Simulation summary

1. Mn6Ga2B (I4/mmm): DFT-r2SCAN largest atomic magnetic moment 3.14 μB, saturation magnetisation μ_0M_s 0.00 T, spin polarization ratio at the Fermi energy (absolute value) 0.00 %, energy gain of the FM state over the most stable alternative spin configuration -71 meV per magnetic atom
2. W2O7 (I-4, No. 82): DFT-r2SCAN (remark: the magnetic order is undecided) largest atomic magnetic moment 0.57 μB, saturation magnetisation μ_0M_s 0.09 T, energy gain of the FM state over the most stable alternative spin configuration 0.0 meV per magnetic atom
3. Ta3WSe8 (Cm, No. 8): r²SCAN+rVV10 (remark: the magnetic order is undecided) largest atomic magnetic moment 0.23 μB, saturation magnetisation μ_0M_s 0.04 T, spin polarization ratio at the Fermi energy (absolute value) 38 %, energy gain of the FM state over the most stable alternative spin configuration 0.0 meV per magnetic atom
4. Mn6Sc2O9 (P-31m, No. 162): DFT-r2SCAN largest atomic magnetic moment 4.08 μB, saturation magnetisation μ_0M_s 0.00 T, energy gain of the FM state over the most stable alternative spin configuration -84 meV per magnetic atom
5. Cs2CoAl4Si2 (I4/mmm, No. 139): r²SCAN+rVV10 largest atomic magnetic moment 0.79 μB, saturation magnetisation μ_0M_s 0.00 T, spin polarization ratio at the Fermi energy (absolute value) 0.00 %, energy gain of the FM state over the most stable alternative spin configuration -49 meV per magnetic atom
6. FeCo2Ni (F-43m, No. 216): DFT-r2SCAN largest atomic magnetic moment 2.99 μB, saturation magnetisation μ_0M_s 1.93 T, spin polarization ratio at the Fermi energy (absolute value) 81 %, energy gain of the FM state over the most stable alternative spin configuration 138 meV per magnetic atom
7. Ag8InAl6TcF32 (P-1, No. 2): DFT-r2SCAN (remark: the magnetic order is undecided) largest atomic magnetic moment 1.14 μB, saturation magnetisation μ_0M_s 0.04 T, energy gain of the FM state over the most stable alternative spin configuration 0.0 meV per magnetic atom
8. Ti3WCo2O (Fd-3m): DFT-r2SCAN largest atomic magnetic moment 1.07 μB, saturation magnetisation μ_0M_s 0.41 T, spin polarization ratio at the Fermi energy (absolute value) 59 %, energy gain of the FM state over the most stable alternative spin configuration 39.3 meV per magnetic atom
9. MnNiAl2 (I4/mmm): DFT-r2SCAN largest atomic magnetic moment 3.03 μB, saturation magnetisation μ_0M_s 0.00 T, spin polarization ratio at the Fermi energy (absolute value) 0.00 % [experimental value: Ni0.5Mn0.5Al (alloy, Pm-3m): saturation moment per atom = 0.385 μB (4 K, vibrating sample magnetometry)]
10. GdAgMg8Hg22Te32 (Cm, No. 8): r²SCAN+rVV10 (remark: the magnetic order is undecided) largest atomic magnetic moment 7.05 μB, saturation magnetisation μ_0M_s 0.04 T, energy gain of the FM state over the most stable alternative spin configuration 0.0 meV per magnetic atom
11. KLiCu2Si4O10F2 (C2/m, No. 12): r²SCAN+U largest atomic magnetic moment 0.79 μB, saturation magnetisation μ_0M_s 0.00 T, energy gain of the FM state over the most stable alternative spin configuration -3.8 meV per magnetic atom
12. La2TaVO6 (P21/c): DFT-r2SCAN largest atomic magnetic moment 2.01 μB, saturation magnetisation μ_0M_s 0.18 T, energy gain of the FM state over the most stable alternative spin configuration 41 meV per magnetic atom
13. HfV11O18 (P1, No. 1): DFT-r2SCAN (remark: the magnetic order is undecided) largest atomic magnetic moment 1.56 μB, saturation magnetisation μ_0M_s 0.11 T, spin polarization ratio at the Fermi energy (absolute value) 4 %, energy gain of the FM state over the most stable alternative spin configuration -30 meV per magnetic atom
14. CsTi24Ta6Ga9C18O6 (P-62m): DFT-r2SCAN (remark: the magnetic order is undecided) largest atomic magnetic moment 0.05 μB, saturation magnetisation μ_0M_s 0.02 T, spin polarization ratio at the Fermi energy (absolute value) 28 %
15. YNb2O6 (Pmc21): DFT-r2SCAN (remark: the magnetic order is undecided) largest atomic magnetic moment 0.24 μB, saturation magnetisation μ_0M_s 0.10 T, spin polarization ratio at the Fermi energy (absolute value) 90 %, energy gain of the FM state over the most stable alternative spin configuration 0.0 meV per magnetic atom
16. Co3Mn4O14 (C2, No. 5): r²SCAN+U+rVV10 largest atomic magnetic moment 2.67 μB, saturation magnetisation μ_0M_s 0.00 T, energy gain of the FM state over the most stable alternative spin configuration -2 meV per magnetic atom
17. FeIrP6 (C2/m, No. 12): DFT-r2SCAN (remark: the magnetic order is undecided) largest atomic magnetic moment 0.87 μB, saturation magnetisation μ_0M_s 0.08 T, spin polarization ratio at the Fermi energy (absolute value) 66 %, energy gain of the FM state over the most stable alternative spin configuration -3 meV per magnetic atom
18. CsTa3Se3 (P63/m): DFT-r2SCAN largest atomic magnetic moment 0.39 μB, saturation magnetisation μ_0M_s 0.00 T, spin polarization ratio at the Fermi energy (absolute value) 0.00 %, energy gain of the FM state over the most stable alternative spin configuration -33 meV per magnetic atom
19. Ca4Ag7Co15Mn6O42 (P3): r²SCAN+U+rVV10 (remark: the magnetic order is undecided) largest atomic magnetic moment 2.60 μB, saturation magnetisation μ_0M_s 0.27 T, energy gain of the FM state over the most stable alternative spin configuration 0.0 meV per magnetic atom
20. BaHf6N8 (Pmm2, No. 25): r²SCAN+rVV10 largest atomic magnetic moment 0.21 μB, saturation magnetisation μ_0M_s 0.00 T, energy gain of the FM state over the most stable alternative spin configuration -40 meV per magnetic atom
21. Fe6GaAl (Cmmm, No. 65): DFT-r2SCAN largest atomic magnetic moment 2.59 μB, saturation magnetisation μ_0M_s 1.75 T, spin polarization ratio at the Fermi energy (absolute value) 49 %, energy gain of the FM state over the most stable alternative spin configuration 44 meV per magnetic atom
22. EuCu6HfSb6F42 (R-3, No. 148): DFT-r2SCAN (remark: the magnetic order is undecided) largest atomic magnetic moment 6.49 μB, saturation magnetisation μ_0M_s 0.09 T, energy gain of the FM state over the most stable alternative spin configuration 0.0 meV per magnetic atom
23. CrMnB8 (P2/m, No. 10): DFT-r2SCAN (remark: the magnetic order is undecided) largest atomic magnetic moment 0.73 μB, saturation magnetisation μ_0M_s 0.13 T, spin polarization ratio at the Fermi energy (absolute value) 10 %, energy gain of the FM state over the most stable alternative spin configuration 0.0 meV per magnetic atom
24. Ba2MnO3 (Pnma, No. 62): DFT-r2SCAN largest atomic magnetic moment 3.81 μB, saturation magnetisation μ_0M_s 0.00 T, energy gain of the FM state over the most stable alternative spin configuration -49 meV per magnetic atom
25. CoZn3 (P63/mmc, No. 194): r²SCAN+rVV10 largest atomic magnetic moment 1.47 μB, saturation magnetisation μ_0M_s 0.00 T, spin polarization ratio at the Fermi energy (absolute value) 0.00 %, energy gain of the FM state over the most stable alternative spin configuration -75 meV per magnetic atom
26. CaCu3Pt4O12 (Im-3, No. 204): DFT-r2SCAN largest atomic magnetic moment 0.61 μB, saturation magnetisation μ_0M_s 0.00 T, energy gain of the FM state over the most stable alternative spin configuration -8 meV per magnetic atom
27. ScMoO4 (Pbcn): r²SCAN+U largest atomic magnetic moment 0.55 μB, saturation magnetisation μ_0M_s 0.00 T, energy gain of the FM state over the most stable alternative spin configuration -1 meV per magnetic atom
28. KPt63 (Fm-3m, No. 225): DFT-r2SCAN (remark: the magnetic order is undecided) largest atomic magnetic moment 0.27 μB, saturation magnetisation μ_0M_s 0.18 T, spin polarization ratio at the Fermi energy (absolute value) 16 %, energy gain of the FM state over the most stable alternative spin configuration 1 meV per magnetic atom
29. Ni11Mn2O13 (P-1, No. 2): r²SCAN+U largest atomic magnetic moment 4.14 μB, energy gain of the FM state over the most stable alternative spin configuration -98 meV per magnetic atom
30. Ni3Pt4 (R3): DFT-r2SCAN largest atomic magnetic moment 1.01 μB, saturation magnetisation μ_0M_s 0.51 T, spin polarization ratio at the Fermi energy (absolute value) 63 %, energy gain of the FM state over the most stable alternative spin configuration 82 meV per magnetic atom
31. In8Ga6AlMoF32 (P2/m, No. 10): DFT-r2SCAN (remark: the magnetic order is undecided) largest atomic magnetic moment 1.70 μB, saturation magnetisation μ_0M_s 0.05 T, energy gain of the FM state over the most stable alternative spin configuration 0.0 meV per magnetic atom
32. Ta2Co5Ni (Amm2, No. 38): DFT-r2SCAN largest atomic magnetic moment 0.90 μB, saturation magnetisation μ_0M_s 0.35 T, spin polarization ratio at the Fermi energy (absolute value) 62 %, energy gain of the FM state over the most stable alternative spin configuration 7.8 meV per magnetic atom